Calculated properties

When ordered In$_{0.5}$Ga$_{0.5}$N [No. 115] is calculated with HSE06@PBE, the calculated energy band gap is 1.46 eV. In the lab, In0.5Ga0.5N (alloy, wurtzite, P63mc) shows a band gap of 1.75 eV (film, 295 K, optical absorption).
We ran LDA on Ca$_{2}$Sb [No. 139] and found that its calculated energy band gap is 0.00 eV.
When rutile GeO$_{2}$ (-0.5% biaxial strain parallel to (001)) is calculated with PBEsol, the strain energy is 0.625 meV/atom and the mean in-plane stress (negative in compression) is -1.758 GPa.
When a 2D sheet of Ga3TeSeS (biaxial strain ε_∥ = +0.75%) is calculated with r2SCAN, the average nearest-neighbor distance is 2.438 Å, the out-of-plane distance between the outermost atoms is 5.178 Å, the minimum first-shell distance around Te is 2.635 Å and the longest Te–neighbour distance in the first coordination sphere is 2.675 Å.
When Sr$_{2}$PbMgNb$_{2}$O$_{9}$ [P$\bar{3}$m1] is calculated with PBE, the V/N is 13.3 A^3/atom.
When TiAl$_{2}$CaO$_{6}$ [No. 155] is calculated with r2SCAN (remark: doubtful), the conduction-band effective mass is 2.06 m_0.
When CsCl-type CsBr (-2.4% biaxial strain parallel to (110)) is calculated with LDA, the V/N is 34.9 A^3/atom.
When Th2Cu [I4/mcm] is calculated with r2SCAN, the V/N is 25.5 A^3/atom. Experiment gives it a volume of 26.00 Å³/atom (diffraction).
When NiCuTe$_{2}$ [No. 166] is calculated with PBE, the mean density of states in a window of roughly ±0.2 eV centred on E$_{F}$ is 0.637 states/eV per atom and the mean carrier speed at the Fermi energy is 6.402 10⁵ m/s.
When ReRu [Pm-3m] is calculated with PBEsol, the mean density of states in a window of roughly ±0.2 eV centred on E$_{F}$ is 1.755 states/eV per atom, the mean carrier speed at the Fermi energy is 3.914 10⁵ m/s, the spin polarisation in the vicinity of the Fermi level is 6.18 %, the maximum local spin moment is 0.236 μB and the energy difference ΔE with respect to the P3m1 phase is 644.0 meV/atom.
When Ta$_{2}$LiCsO$_{6}$ [No. 25] is calculated with LAK, the calculated energy band gap is 3.54 eV.
When NiRu$_{3}$Li$_{4}$O$_{8}$ [No. 166] is calculated with LDA (remark: doubtful), the V/N is 8.6 A^3/atom.
When Ni$_{2}$Co$_{2}$Ti$_{3}$Si$_{5}$ [No. 25] is calculated with PBEsol, the calculated energy band gap is 0.00 eV.
We ran PET-OMat-S (machine-learned potential) on CoTiSi [No. 189] (uniaxial [0001] strain of +0.75%) and found that its V/N is 13.0 A^3/atom.
We ran PBEsol on Hf$_{2}$LaNaO$_{6}$ [No. 123] (at 3 gigapascals) and found that its calculated direct band gap is 3.797 eV.
When Sc2YAlO6 [R3] is calculated with SevenNet-l3i5 (machine-learned potential), the E$_{form}$ is -3.35 eV/atom.
When Ag3NiO3 [P42/mnm] is calculated with PBE+U, the V/N is 12.9 A^3/atom.
When Sn$_{2}$Si$_{2}$CGe$_{3}$ [No. 160] is calculated with PBE, the mean density of states in a window of roughly ±0.2 eV centred on E$_{F}$ is 0.095 states/eV per atom.
We ran non-SCC DFTB (tight binding) on alpha-quartz SiO$_{2}$ (uniaxial [1$\bar{1}$00] strain of +3%, laterally clamped) and found that its strain energy is 2.701 meV/atom and its uniaxial stress σ (positive in tension) is 2.445 GPa.
We ran MACE-MPA-0 (machine-learned potential) on Co$_{3}$PtSi$_{4}$ [No. 38] and found that its V/N is 12.0 A^3/atom.
When Zn$_{4}$LaLiGe$_{4}$ [No. 99] (uniaxial [110] strain of -1.5%) is calculated with TPSS, the mean density of states in a window of roughly ±0.2 eV centred on E$_{F}$ is 0.180 states/eV per atom.
When 2H-Si$_{0.5}$Ge$_{0.5}$ (initial structure: wurtzite) is calculated with GFN1-xTB (tight binding), the bulk elastic modulus is 76 GPa.
When NbS2 [P-3m1] is calculated with r2SCAN, the mean density of states in a window of roughly ±0.2 eV centred on E$_{F}$ is 0.532 states/eV per atom and the mean carrier speed at the Fermi energy is 4.907 10⁵ m/s.
We ran MACE-MPA-0 (machine-learned potential) on Cs2SnGeCl6 [P4/mmm] and found that its lowest zone-center optical phonon frequency (negative if imaginary) is -155.1 cm^-1.